We ran r²SCAN+rVV10 on IrIn5 [Pmma] and found that its compression modulus is 78 GPa.

When Li5NbO5 [C2/m, no. 12] is calculated with r2SCAN, the ρ is 3.24 g cm⁻³, the energy relative to the most stable decomposition products is 10 meV per atom and the cohesion energy is 5.05 eV per atom.

When a (20-1)-oriented BiInS2 surface [P21/m, no. 11] is calculated with r2SCAN, the work function φ is 5.13 eV.

When Ga2MoO6 [P42/mnm, no. 136] is calculated with r²SCAN+rVV10, the magnetization M is 0.00 μ_B/atom.

When CoFe3Ga [Cm, no. 8] is calculated with r²SCAN+rVV10, the V/N is 11.8 Å3/atom.

We ran r²SCAN+U on the (0001) surface of Ca2MnF6 [P-3m1] and found that its specific surface energy is 0.45 J/m2.

When a (110)-oriented As4CoFe surface [P2/m, no. 10] is calculated with r2SCAN, the work function φ is 5.02 eV.

We ran r2SCAN on BiMnO3 [Pnma, no. 62] and found that its magnetization M is 0.80 μ_B/atom. When BiMnO3 (phase not stated) is measured, the saturation moment per atom is 0.72 μB (polycrystal, bulk).

We ran HSE06 on Ag3AlF6 [C2/m] and found that its calculated smallest direct gap is 3.30 eV.

When the (211) surface of Sc4FeAl3 [Im-3m] is calculated with r2SCAN, the specific surface energy is 1.60 J/m2.

When Cr2O4Si [Fddd, no. 70] is calculated with HSE06, the V/N is 11.1 Å3/atom. In the lab, it shows a volume of 10.89 Å³/atom (diffraction).

We ran HSE06 on La3MnRuS7 [P21, no. 4] and found that its calculated smallest direct gap is 0.66 eV.

When anti-Ruddlesden-Popper Ca4Sb2O [I4/mmm] is calculated with AFQMC on cohesion (against r²SCAN+rVV10), the ΔE_coh (AFQMC − DFT) is -0.31 eV per atom.

We ran the RPA on the spins' coupling (on r²SCAN+U's orbitals) on Al2Ge3Mn3O12 [Ia-3d, no. 230] (remark: too small to rank the orders) and found that its RPA energy gain of ferromagnetic over antiparallel alignment is -3 meV per magnetic atom.

We ran derived from r²SCAN and from the RPA on formation and cohesion (on r²SCAN's orbitals) on Na2NiSe2 [Cmc21, no. 36] and found that its formation energy difference (RPA − DFT) is -0.02 eV per atom.

When a (101)-oriented CuSnZr surface [Pnma, no. 62] is calculated with r2SCAN, the specific surface energy is 1.42 J/m2.

We ran r2SCAN on L10 FePd [P4/mmm] and found that its maximum magnetic moment on an individual atom is 3.26 μ_B, its magnetic polarization J is 1.49 T, its abs(P(EF)) is 59 % and its magnetic energy difference ΔE = E_other − EFM (lowest-energy other order) is 88 meV per magnetic atom. When it is measured, the ordered moment is 3.01 μB (for Fe, extrapolated from room temperature to 0 K, by neutron diffraction). When FePd (L1_0, P4/mmm) is measured, the saturation magnetisation is 1.382 T (298 K).

We ran r2SCAN on Fe4GeP3Sr2 [Amm2, no. 38] (remark: the crystal is unstable) and found that its exothermicity of reaction with solid S is 4.48 eV per S atom.

When CaCuBi [P63/mmc] (compare: mixture) is calculated with RPBE, the V0 (RPBE) is 26.54 Å3/atom and the RPBE formation energy is -0.469 eV per atom.

We ran G0W0 with spin-orbit coupling on ordered Ga0.5Al0.5Sb [R3m, no. 160] and found that its calculated energy band gap is 0.98 eV.

We ran r2SCAN on CsMnSe3Y [Cmcm, no. 63] and found that its heat of formation is -1.70 eV per atom.

We ran r2SCAN on half-Heusler GePdTi and found that its heat of formation is -0.68 eV per atom.

We ran the RPA on a reaction (on r²SCAN's orbitals) on BH5Na2 [Cm, no. 8] and found that its energy required to liberate one H2 molecule at the RPA level is 0.61 eV per molecule.

We ran HSE06 with spin-orbit coupling on BiCuS2 [Pnma, no. 62] and found that its offset of the lowest direct bandgap above the fundamental bandgap (HSE06 hybrid functional with spin–orbit interaction) is 0.15 eV and its decrease in the HSE06 bandgap on including SOC is 0.21 eV.

We ran HSE06 on CdSe [Fm-3m, no. 225] and found that its calculated energy band gap is 0.35 eV. Experimentally, CdSe (hexagonal, P63mc) has a band gap of 1.75 eV (293 K).

When Al2Co3Fe [P4/mmm, no. 123] is calculated with r²SCAN+DMFT at 600 K with a fixed double counting, the magnetic-ion contribution to the states at the poorer edge of the DMFT gap (0 if there is no gap or a wide band sets it) is 0.00 %.

We ran r2SCAN on BiMoO4 [Cmcm, no. 63] and found that its shear modulus is 66 GPa and its Young's modulus (Y) is 170 GPa.

When AlNiO8W2 [P2, no. 3] is calculated with r²SCAN+U, the compression modulus is 201 GPa.

We ran r2SCAN on NTaTi3 [Pm-3m, no. 221] and found that its V/N is 14.4 Å3/atom.

When O7P4Se [P-1, no. 2] is calculated with r²SCAN+rVV10, the ρ is 2.79 g cm⁻³, the energy relative to the most stable decomposition products is 101 meV per atom and the cohesion energy is 4.75 eV per atom.

When half-Heusler BiNiSc [F-43m, no. 216] is calculated with r2SCAN, the V/N is 20.0 Å3/atom.

We ran RPA on RPBE's orbitals, for r²SCAN's lowest face on CV2Zn MAX phase and found that its RPA surface energy is 2.09 J/m2.